AlNi (R-3m), +4.5% biaxial strain in the (0001) plane
functional: r²SCAN
computed electronic band gap: 0.00 eV
experiment: unstrained AlNi (CsCl structure, Pm-3m): band gap = 0 eV (metallic, no gap)

wurtzite Si<sub>0.5</sub>Ge<sub>0.5</sub> (P6<sub>3</sub>mc, #186)
functional: DFT-LDA
computed electronic band gap: 0.33 eV
experiment: Si0.5Ge0.5 (alloy, amorphous): optical gap = 1.43 eV (film, hydrogenated a-Si,Ge:H, about 50 at.% Ge, magnetron sputtered, Tauc plot)

L10 FePt (P4/mmm, #123), -1.6% biaxial strain in the (001) plane
functional: DFT-LDA
computed electronic band gap: 0.00 eV

ordered GeSe<sub>0.75</sub>Te<sub>0.25</sub> (Pm, #6), -2% biaxial strain in the (001) plane
functional: GW (G0W0 from PBE)
computed electronic band gap: 0.41 eV

ordered InP<sub>0.25</sub>As<sub>0.75</sub> (Cm, #8)
functional: HSE03
computed electronic band gap: 0.22 eV

InGa2Al3P6 (P31m)
functional: LAK
computed electronic band gap: 2.24 eV

LaTaO4 (P-4m2)
functional: PBEsol0
computed electronic band gap: 4.21 eV

moissanite-6H (SiC), started as P63mc (form 1)
functional: r2SCAN+D3(BJ)
computed electronic band gap: 2.40 eV
experiment: band gap = 3.0 eV (6H, UV-Vis-NIR transmission)

Ba<sub>3</sub>SnTi<sub>2</sub>O<sub>9</sub> (P4/mmm, #123)
functional: r²SCAN
computed electronic band gap: 2.21 eV

GaAlNP (P3m1, #156)
functional: HSEsol
computed electronic band gap: 0.00 eV

TiSi<sub>2</sub>O<sub>6</sub> (C222, #21)
functional: PBE0
computed electronic band gap: 6.91 eV

BaMg2As2 (P-3m1), on the lattice of BaMg2P2
functional: GGA-PBEsol
computed electronic band gap: 0.99 eV

Cu<sub>2</sub>NiSn (Cmcm, #63), -1% biaxial strain in the (001) plane
functional: GGA-PBE
computed electronic band gap: 0.00 eV

ordered Cd<sub>0.25</sub>Zn<sub>0.75</sub>O (Cm, #8), +3.6% biaxial strain in the (001) plane
functional: PBE0@PBE
computed electronic band gap: 2.53 eV
experiment: Cd0.25Zn0.75O (alloy, P63mc): band gap = 2.46 eV (film, near-band-edge luminescence)

TiO<sub>2</sub> (P4<sub>2</sub>/nmc, #137)
functional: HSE
computed electronic band gap: 4.06 eV
experiment: TiO2 (phase not stated): band gap = 3.1 eV (298 K)

HfSiO4 (P-6m2)
functional: HSE06@PBE
computed electronic band gap: 6.38 eV
experiment: HfSiO4 (amorphous): band gap = 6.0 eV

YNbO<sub>4</sub> (P-4m2, #115)
functional: GGA-PBE
computed electronic band gap: 1.63 eV
experiment: YNbO4 (C2/c): band gap = 4.1 eV (powder, absorption edge and luminescence excitation)

ZrWSiN (R3m, #160)
functional: revPBE
computed electronic band gap: 0.00 eV

In<sub>6</sub>PAs<sub>3</sub>Sb<sub>2</sub> (Cm, #8)
functional: DFT-LDA
computed electronic band gap: 0.00 eV

B4 MgSe, +3.6% shear strain between [0001] and [11-20]
functional: GW (G0W0 from PBE)
computed electronic band gap: 4.09 eV
experiment: unstrained MgSe (zinc blende, F-43m): band gap = 4.05 eV (300 K)

h-BN
functional: DFT-LDA
computed electronic band gap: 3.39 eV
experiment: band gap = 5.8 eV (hexagonal (h-BN), reflection)

MgHfO<sub>3</sub> (C2/m, #12)
functional: revPBE
computed electronic band gap: 3.94 eV

Mg3In3Si2 (Pm), -1.2% biaxial strain in the (001) plane
functional: GGA-PBE
computed electronic band gap: 0.00 eV

Sc<sub>2</sub>InGaO<sub>6</sub> (R3, #146)
functional: HSE
computed electronic band gap: 5.45 eV